Calculated properties

- ordered W0.5Mo0.5N [P3m1], +2.4% (0001) biaxial strain: PET-MAD-S 1.6 (machine-learned potential) mean atomic volume 12 A^3/atom
- NbWAl6 [P4/mmm], pressurized to 4 GPa: PBEsol mean atomic volume 15 A^3/atom
- zinc-blende CdSe [F-43m], +1% biaxial strain in the (001) plane: PBE mean atomic volume 30 A^3/atom [lab value: unstrained CdSe (P63mc): volume = 28.05 Å³/atom (diffraction)]
- Pb2TiSnO6 [P4mm]: rVV10 mean atomic volume 14 A^3/atom
- VNbSiN [R3m], pressurized to 1.5 GPa: PBEsol mean atomic volume 12 A^3/atom
- ordered MoSe1.5Te0.5 [P3m1]: optB88-vdW mean atomic volume 23 A^3/atom
- Ni5Zn4Ga [P4/m]: PBE mean atomic volume 12 A^3/atom
- Mn3CuN [P-4m2]: PBE mean atomic volume 11 A^3/atom
- WMoRuB2 [Cmmm]: PBEsol mean atomic volume 11 A^3/atom
- ordered BaAl2As0.5P1.5 [P2_1], uniaxially strained by -0.5% along [100]: PBE mean atomic volume 25 A^3/atom
- Sn2CGe [P3m1]: rev-vdW-DF2 mean atomic volume 23 A^3/atom
- zinc-blende CuCl [F-43m]: GFN1-xTB (tight binding) mean atomic volume 21 A^3/atom [lab value: volume = 19.90 Å³/atom (diffraction)]
- PbZrO3 [Amm2]: PET-OMAD-S+D3(BJ) (machine-learned potential) mean atomic volume 14 A^3/atom [lab value: volume = 14.36 Å³/atom (diffraction)]
- AuZnGa [F-43m]: LDA mean atomic volume 18 A^3/atom
- ordered Ge1.5Si1.5N4 [C2], -2% (100) biaxial strain: PBEsol mean atomic volume 10 A^3/atom
- ZrCl4 [P2/c]: PET-OMAD-S+D3(BJ) (machine-learned potential) mean atomic volume 26 A^3/atom [lab value: volume = 27.82 Å³/atom (diffraction)]
- CoCu [R-3m], at 12 GPa: PBE mean atomic volume 11 A^3/atom
- Fe2Co5 [I4/mmm]: r2SCAN (remark: doubtful) mean atomic volume 11 A^3/atom
- AuBi2Sb2 [Aea2]: MACE-MPA-0 (machine-learned potential) mean atomic volume 29 A^3/atom
- Hf2N2O [C2/c], -2% (001) biaxial strain: SevenNet-0 (machine-learned potential) mean atomic volume 12 A^3/atom
- B2 RuAl [Pm-3m], +2.4% biaxial strain in the (001) plane: PBE mean atomic volume 14 A^3/atom [lab value: unstrained RuAl (Pm-3m): volume = 13.39 Å³/atom (diffraction)]
- Ni2AuSn [P4/mmm]: PBE mean atomic volume 15 A^3/atom
- AlGaMgO4 [R3m]: MACE-MPA-0 (machine-learned potential) mean atomic volume 11 A^3/atom
- NiCuAl [P3m1], +2.4% (10-10) biaxial strain: PBE mean atomic volume 13 A^3/atom